Simulation summary

crystal & symmetry & system & functional & remark & result & observed \\
\hline
BCaN$_3$Sr$_2$ & P4/mmm & calcium antisite on the strontium site, Δμ at the growth limit of lowest defect ΔH$_f$ & r²SCAN with HSE06 band edges & - & defect formation energy with E$_F$ halfway between the VBM and CBM 0.00 eV & - \\
FNiSb & Pmmn & (100) slab, FNiSb-terminated, with FNiSb beneath & DFT (r2SCAN) & - & surface relaxation Δz of the outer Ni atoms (relative to the slab center, outward positive) -0.91 angstrom; surface relaxation Δz of the outer Sb atoms (relative to the slab center, outward positive) 0.03 angstrom; surface relaxation Δz of the outer F atoms (relative to the slab center, outward positive) 0.58 angstrom & - \\
lithium niobite & R3m & hydrogen interstitial & hybrid DFT (HSE06) & - & charge-state transition level (+/0) referenced to the VBM 1.77 eV; charge-state transition level (+/0) under the CBM 0.68 eV; charge-state transition level (0/−) referenced to the VBM 1.98 eV; charge-state transition level (0/−) under the CBM 0.47 eV & - \\
perovskite SrIrO3 & Pnma & (001) surface, ending in half a plane of Sr2Ir2 over O & DFT (r2SCAN) & - & local magnetic moment of the topmost Ir atoms 0.30 Bohr magnetons & - \\
iron vanadate-II & - & (010) slab, terminated by a half-occupied layer of Fe, with 2 O beneath, from the bulk band edges & hybrid DFT (HSE06) & - & ionization potential (IP) 9.19 eV & - \\
Ba$_3$O$_{26}$Si$_4$Ta$_6$ & P$\bar{6}$2m & neutral missing oxygen atom, 2d site at (1/3, 2/3, 0.5), O-rich limit & DFT (r2SCAN) & - & E$_f$ (unrelaxed) 6.67 eV; Δμ$_{tot}$ 0.0 Bohr magnetons & - \\
Ba$_2$Bi$_2$Mg & Cmc2$_1$ & (010) slab, Ba-terminated, with Bi beneath, from the bulk band edges & r²SCAN+rVV10 & - & EA 2.15 eV & - \\
In$_3$La$_3$Ni$_2$ & C2/m & (001) slab, In-terminated, with La beneath and, on the other side, La-terminated, with Ni beneath & DFT (r2SCAN) & - & average surface energy 0.93 J/m²; average isotropic surface stress (positive = tensile) 0.7 N/m & - \\
BaF$_6$GaIn & P3m1 & silicon atom occupying a gallium lattice site & r²SCAN with HSE06 band edges & - & full width at half maximum of the emission band at room temperature for hole capture at charge 0 0.90 eV & - \\
Ba$_3$O$_6$Y$_2$ & I4/mmm & (101) slab, O-terminated, with Y beneath & DFT (r2SCAN) & - & specific surface energy 0.66 J/m² & - \\
ordered Hf$_{0.5}$Zr$_{0.5}$N & P6$_3$/mmc & (10$\bar{1}$1) slab, Zr-terminated, with N and Hf beneath and, on the other side, N-terminated, with Hf beneath & DFT (r2SCAN) & - & average surface energy 2.25 J/m²; average isotropic surface stress (positive = tensile) 2.5 N/m & - \\
barium trisulfide & P2$_1$2$_1$2 & - & r²SCAN+rVV10 & - & cell volume per atom 26.5 Å^3/atom & volume 24.16 Å³/atom (diffraction) \\
Cl$_3$FMn$_2$ & C2/m & - & r²SCAN+U+rVV10 & - & area-normalized exfoliation energy 8.8 meV Å⁻²; per-atom exfoliation energy 32 meV atom⁻¹; exfoliation energy E$_{exf}$ referenced to a more stable stacking sequence 10.4 meV Å⁻²; monolayer IP 7.28 eV & - \\
Ag$_2$O$_{11}$Ta$_4$ & R$\bar{3}$c & tantalum antisite on the silver site & DD-RSH-CAM & - & charge-state transition level (4+/3+) referenced to the VBM 3.96 eV; charge-state transition level (4+/3+) under the CBM 1.14 eV; charge-state transition level (3+/2+) referenced to the VBM 4.84 eV; charge-state transition level (3+/2+) under the CBM 0.26 eV & - \\
Cd4BeS5 & I-4 & interstitial Cd, in the growth that favours it most & r²SCAN with HSE06 band edges & - & formation energy in the +2 charge state with the Fermi level at the valence band maximum -1.21 eV; formation energy in the 0 charge state with the Fermi level at the valence band maximum 3.22 eV & - \\
Ge$_2$O$_6$Zr & C2/c & (110) slab, O-terminated, with O and Zr beneath, from the bulk band edges & DFT (r2SCAN) & - & ionization potential (IP) 7.56 eV & - \\
α-strontium aluminate & - & hydrogen interstitial & hybrid DFT (HSE06) & - & charge-state transition level (+/−) referenced to the VBM 4.16 eV; charge-state transition level (+/−) under the CBM 1.79 eV & - \\
CN$_2$O$_2$Sm$_2$ & P$\bar{3}$m1 & samarium self-interstitial & hybrid DFT (HSE06) & further charges may be stable; 4f levels left out & charge-state transition level (3+/2+) referenced to the VBM 2.75 eV; charge-state transition level (3+/2+) under the CBM 2.30 eV; charge-state transition level (2+/+) referenced to the VBM 2.91 eV; charge-state transition level (2+/+) under the CBM 2.14 eV; charge-state transition level (+/0) referenced to the VBM 3.84 eV; charge-state transition level (+/0) under the CBM 1.21 eV & - \\
Y6P2TeSe3 & C2/m & (100) surface, ending in Y over TeSe & DFT (r2SCAN) & - & vacuum work function 2.69 eV & - \\
ordered Hg$_{0.25}$Zn$_{0.75}$Se & Pmn2$_1$ & missing mercury atom & hybrid DFT (HSE06) & - & charge-state transition level (2+/0) referenced to the VBM 0.29 eV; charge-state transition level (2+/0) under the CBM 1.40 eV; charge-state transition level (0/2−) referenced to the VBM 0.53 eV; charge-state transition level (0/2−) under the CBM 1.16 eV & - \\
MgZn3O4 & Cm & Li on Mg's site, in the growth that favours it most & r²SCAN with HSE06 band edges & further charges may be stable & defect formation energy with E$_F$ halfway between the VBM and CBM 0.66 eV & - \\
monoclinic ZrO2 & P21/c & Al on Zr's site next to N on O's site & DFT (r2SCAN) & Al_Zr–N_O(+6) has rearranged away from the named sites; Al_Zr–N_O(+6) may not be converged & metastable charge-state transition level (6+/5+) referenced to the VBM 0.33 eV & - \\
AsBiIr$_2$Ti$_2$ & Pm & self-trapped electron & DFT (r2SCAN) & no self-trapped carrier was found & self-trapping energy 0.00 eV & - \\
Ca$_3$Ga$_2$P$_4$ & C2/c & missing phosphorus atom, crystallographic site 8f, atomic coordinates (0.15, 0.09, 0.94) & r²SCAN with HSE06 band edges & further charges may be stable & zero-phonon line for hole capture in charge state -1 0.85 eV; structural relaxation energy after a defect of charge -1 captures a hole 0.32 eV; average vibrational quantum for hole capture by a center of charge -1 28 meV; S (Huang–Rhys, lower bound) for h⁺ capture at q = -1 11.3; crossing-point barrier for nonradiative multiphonon hole capture by the center in charge state -1 0.22 eV; photoluminescence peak energy for radiative recombination of a valence-band hole with the defect in charge state -1 0.53 eV & - \\
Bi$_2$Te$_{1.867}$Se$_{1.133}$ & R$\bar{3}$m & random alloy & r²SCAN+rVV10 & - & enthalpy of formation -0.32 eV/atom & - \\
CdMg$_2$Te$_3$ & Cc & (010) slab, MgCdTe$_2$-terminated, with Mg$_2$Te$_2$ beneath, from the bulk band edges & hybrid DFT (HSE06) & - & ionization potential (IP) 6.23 eV & - \\
columbite magnesium niobate & - & magnesium self-interstitial & r²SCAN with HSE06 band edges & - & zero-phonon line for hole capture in charge state +1 4.17 eV; structural relaxation energy after a defect of charge +1 captures a hole 1.01 eV; photoluminescence peak energy for radiative recombination of a valence-band hole with the defect in charge state +1 3.16 eV; full width at half maximum of the emission band at room temperature for hole capture at charge +1 0.67 eV & - \\
CaCo$_2$Ga$_3$ & Cmcm & (110) slab, terminated by a half-occupied layer of Ga, with a half-occupied layer of Ga and Ca beneath & DFT (r2SCAN) & - & vacuum work function 3.59 eV & - \\
AsFMgSr & P4/nmm & (101) slab, Sr-terminated, with MgF beneath & DFT (r2SCAN) & - & calculated forbidden gap width at the crystal surface 1.71 eV & - \\
NaP$_2$RbZn$_2$ & P$\bar{3}$m1 & barium atom occupying a rubidium lattice site, Δμ at the growth limit of lowest defect ΔH$_f$ & r²SCAN with HSE06 band edges & further charges may be stable & defect formation energy with E$_F$ halfway between the VBM and CBM 0.51 eV & - \\
Ga5As3Se3 & Pmm2 & As on Se's site, site 2h at 0.5 0.35 0.28 & r²SCAN+rVV10 with HSE06 band edges & further charges may be stable & number of unpaired electrons in the 0 charge state 1; number of unpaired electrons in the -1 charge state 0.00 & - \\
Y$_{0.25}$Fe$_{0.75}$Pd$_3$ & Pm$\bar{3}$m & random alloy & DFT (r2SCAN) & - & cell volume per atom 15.1 Å^3/atom & - \\